DFT results

compound & space group & case & functional & remark & result & lab value \\
\hline
Ba2BiTaO6 & Pmm2 & - & rev-vdW-DF2 & - & electron effective mass 1.17 electron masses & - \\
CSi₂ & P3m1 & - & DFT-PBE & - & density 2.989 g/cm³; mean distance to the nearest neighbour 1.991 Å; lattice constant a 2.844 Å; lattice constant c 21.63 Å; mean distance from the C site to its 4 nearest neighbours 1.759 Å & - \\
TaSbS5 & Amm2 & - & DFT-PBEsol & - & formation energy -0.23 eV per atom & - \\
V & Im-3m & - & DFT-PBE & - & volume 13.5 Å³ per atom & volume 13.88 Å³/atom (diffraction) \\
ordered Sc₀.₂₅In₀.₇₅N & Pm-3m & -1.2% strain applied along the [111] axis & PET-MAD-S 1.6 (machine-learned potential) & - & lowest optical phonon at the zone centre (negative if imaginary) 129.7 cm⁻¹ & - \\
La₃ScMn₂O₈ & P4mm & - & PBE+U & - & lattice constant a 4.055 Å; lattice constant c 12.16 Å & - \\
ordered Cd₀.₅Zn₀.₅Se & R3m & +4.5% (0001) biaxial strain & PW91 & - & lowest optical phonon at the zone centre (negative if imaginary) 40.87 cm⁻¹ & - \\
ordered GeS₁.₂₅Se₀.₇₅ & - & two-dimensional (2D) nanosheet, in the Sn₄S₅Se₃ lattice & DFT-HSE06 & doubtful & ionization energy 6.81 eV & - \\
ordered PbMo₀.₅W₀.₅O₄ & I-4 & under uniaxial strain of -3% in the [110] direction, other dimensions fixed & DFT (LDA) & - & calculated band gap 2.46 eV & - \\
YLuO₃ & R3c & +0.75% strain applied along the [11-20] axis & DFT-PBEsol & - & volume 13.9 Å³ per atom & - \\
GaAlPAs & R3m & - & DFT-PBEsol & - & lowest optical phonon at the zone centre (negative if imaginary) 80.26 cm⁻¹ & - \\
cubic BP & - & (001)-plane biaxial strain: +3%, cell clamped out of plane & DFT-PBEsol & - & energy relative to the unstrained cell 25.71 meV/atom; mean in-plane stress, positive in tension 11.34 GPa & - \\
ordered K₀.₅Li₀.₅TaSe₃ & R3 & - & MACE-MPA-0 (machine-learned potential) & - & elastic constant C11 35.74 GPa; elastic constant C12 63.15 GPa; elastic constant C13 26.24 GPa; elastic constant C33 55.86 GPa; elastic constant C44 -55.75 GPa & - \\
α-PbO2-type SnO2 & Pbcn & +2% biaxial strain in the (010) plane, other dimensions held & DFT-PBEsol & doubtful & static dielectric constant 13.6 & unstrained SnO2 (cassiterite, P42/mnm): static permittivity 14 (natural mineral grains) \\
Zr₃TiZnAl₃ & Pm & - & DFT-PBEsol & doubtful & density of states at the Fermi level 0.849 states/eV per atom & - \\
NiCu & P-6m2 & - & DFT-r2SCAN & doubtful & density of states within about 0.2 eV of the Fermi level 0.781 states/eV per atom & - \\